Computed values

Within DFT (r2SCAN), Ca2OSe [P-1] is found to have an average volume per atom of 20.5 Å³/atom.
MnFeSnSe3 (manganese iron tin selenide) [C2/m] was studied in r²SCAN+rVV10, where its average volume per atom equals 25.6 Å³/atom.
Within r²SCAN+rVV10, InZrSbO6 [P2_1] is found to have an average volume per atom of 12.2 Å³/atom.
Within DFT (r2SCAN), LaAlO3 (lanthanum aluminum oxide) [C2/c] is found to have an average volume per atom of 14.8 Å³/atom. In experiments on LaAlO3 (Pm-3m), the volume is 11.08 Å³/atom (diffraction).
Within DFT (r2SCAN), AlB2-type NbB2 [P6/mmm] (no spin) is found to have an average volume per atom of 9.2 Å³/atom.
Within DFT (r2SCAN), Y2ZrNi3Si3 [P-6m2] is found to have an average volume per atom of 17.0 Å³/atom.
Within HSE06+D3, Rb2CuFeCl6 [Fm-3m] is found to have an average volume per atom of 23.3 Å³/atom.
Within r²SCAN+rVV10, NbVO4F2 [Pna2_1] is found to have an average volume per atom of 12.7 Å³/atom.